Calculated properties

| Crystal | Symmetry | Case | Functional | Remark | Result | experiment |
|---|---|---|---|---|---|---|
| tetragonal Sr2FeNbO6 | P4/mmm | - | PBEsol | - | DOS within ~0.2 eV of EF 0.268 states/eV per atom; spin polarisation in the vicinity of the Fermi level -35.70 %; maximum spin magnetic moment on a single atom 2.993 μB | - |
| wurtzite MgO | P63mc | +1.8% shear deformation between [1-100] and [0001] | PBE | - | average nearest-neighbor distance 1.988 Å; shortest O nearest-neighbour distance 1.988 Å; first-shell O bond distance (max.) 2.005 Å | - |
| orthorhombic Au3CuSn2 | Immm | - | PET-OMAD-S (machine-learned potential) | - | ΔHf -0.12 eV atom⁻¹ | - |
| orthorhombic TiTaAl2 | Pmmm | at 1.5 GPa | PBEsol | - | unit-cell parameter a 2.804 Å; b 4.056 Å; c 5.583 Å; density 7.395 g/cm3; average nearest-neighbor distance 2.781 Å; shortest Al nearest-neighbour distance 2.770 Å | - |
| monoclinic Si5GeN8 | Pm | +2.4% strain applied along the [010] axis | LDA | - | directional harmonic mean hole mass ⟨1/mh*⟩⁻¹ 0.991 m₀ | - |
| Na4SrSe2F2 | P4/mmm | - | r2SCAN+D3(BJ) | doubtful: it includes the strain energy of another functional's geometry | ΔHf -1.98 eV atom⁻¹ | - |
| orthorhombic Mg2Zn3O5 | Imm2 | - | LDA | doubtful: it includes the strain energy of another functional's geometry | ΔHf -2.23 eV atom⁻¹ | - |
| orthorhombic Pb3ZrHf2O9 | Pmm2 | - | PBEsol | - | ΔHf -2.55 eV atom⁻¹ | - |
| monoclinic ScTaMo2 | P2/m | (001)-plane biaxial strain: +2% | revTPSS | - | DOS within ~0.2 eV of EF 1.009 states/eV per atom; Fermi-surface average of vF 3.956 10⁵ m/s | - |
| B20 MnSi | P213 | - | PBE | - | DOS within ~0.2 eV of EF 0.657 states/eV per atom; spin polarisation in the vicinity of the Fermi level -35.82 %; maximum spin magnetic moment on a single atom 0.909 μB | ordered moment 0.4 μB (B20, for Mn, approximate, helical ordered state) |
| tetragonal SnSi2CGe2 | I-4m2 | - | PBEsol | - | unit-cell parameter a 3.682 Å; c 16.74 Å; density 4.863 g/cm3; average nearest-neighbor distance 2.243 Å; shortest C nearest-neighbour distance 2.063 Å; first-shell C bond distance (max.) 2.063 Å | - |
| monoclinic Zn2SnGeN4 | Pc | - | PET-OMat-S (machine-learned potential) | without LO-TO splitting | ω_max(Γ) 683 cm^-1 | - |
| InAlSb2 | P-4m2 | +2% biaxial strain in the (110) plane, other dimensions held | PBEsol | doubtful: the gap is so narrow that the bands may be inverted | directional harmonic mean hole mass ⟨1/mh*⟩⁻¹ 0.046 m₀ | - |
| hexagonal ZnIn2GeO6 | P-6m2 | - | PBE0 | - | calculated E_gap 0.00 eV | - |
| hexagonal ZrHfN2 | P-6m2 | - | AM05 | doubtful | Fermi-surface average of vF 4.950 10⁵ m/s | - |
| cubic LiPdIn2 | Fm-3m | - | PET-OMat-S (machine-learned potential) | - | volume 18.1 A^3/atom | - |
| YGaAlN3 | Imm2 | - | PET-OMat-S (machine-learned potential) | - | ΔHf -0.86 eV atom⁻¹ | - |
| Y3Sc2InN6 | P3m1 | +1% biaxial strain in the (0001) plane | PBE | - | unit-cell parameter a 3.404 Å; c 16.24 Å; density 5.663 g/cm3; average nearest-neighbor distance 2.368 Å; shortest Y nearest-neighbour distance 2.399 Å; first-shell Y bond distance (max.) 2.442 Å | - |
| cubic SnSi | F-43m | (111) plane strained biaxially by -4.5%, remaining dimensions unchanged | GFN1-xTB (tight binding) | - | wavenumber of the lowest-lying optical phonon at the Brillouin zone centre (negative if imaginary) 409.3 cm^-1 | - |
| tetragonal Cd3SSe2 | I-4m2 | - | r2SCAN | - | calculated min. direct gap 1.141 eV | - |
| orthorhombic La3Ru6Fe2C6 | Fmmm | - | PBE | - | ΔHf -0.08 eV atom⁻¹ | - |
| rhombohedral Na3GdBr6 | R3 | +1.5% strain applied along the [0001] axis | PBE | - | magnetic moment per atom 0.70 μ_B/atom | - |
| rhombohedral SrPbCl4 | R-3m | +3% strain applied along the [11-20] axis | PBE | - | calculated E_gap 4.20 eV | - |
| B2 TiRu | - | - | PBE | - | DOS within ~0.2 eV of EF 0.274 states/eV per atom; Fermi-surface average of vF 6.337 10⁵ m/s | - |
| monoclinic ScGa2AlN4 | Cm | - | PET-MAD-S 1.6 (machine-learned potential) | - | bulk modulus B0 178 GPa | - |
| rhombohedral Co3PtSi4 | R3 | - | PBEsol | - | density 8.762 g/cm3; average nearest-neighbor distance 2.343 Å; unit-cell parameter a 6.350 Å; c 7.883 Å; ⟨d⟩ from the Pt site to its 13 NNs 2.611 Å | - |
| HgZnBiI | P3m1 | - | r2SCAN+D3(BJ) | - | volume 35.3 A^3/atom | - |
| tetragonal Mn6AuGaC2 | P4/mmm | - | PW91 | doubtful: it includes the strain energy of another functional's geometry | ΔHf -0.14 eV atom⁻¹ | - |
| trigonal Cd4Zn2SSe5 | P3m1 | (0001) plane strained biaxially by -1.5%, remaining dimensions unchanged | MACE-MPA-0 (machine-learned potential) | - | elastic strain energy 4.130 meV/atom; avg. in-plane stress (+ = tension) -1.669 GPa | - |
| orthorhombic MgCdZn2S4 | Amm2 | (010)-plane biaxial strain: +3.6% | PBEsol | - | volume 22.3 A^3/atom | - |
| CdI2-type HfSe2 | - | - | GW (G0W0 from PBE) | - | calculated E_gap 0.93 eV | band gap 1.1 eV |
| Li2PbO2 | C2/c | - | PBE0 | - | calculated E_gap 4.06 eV | - |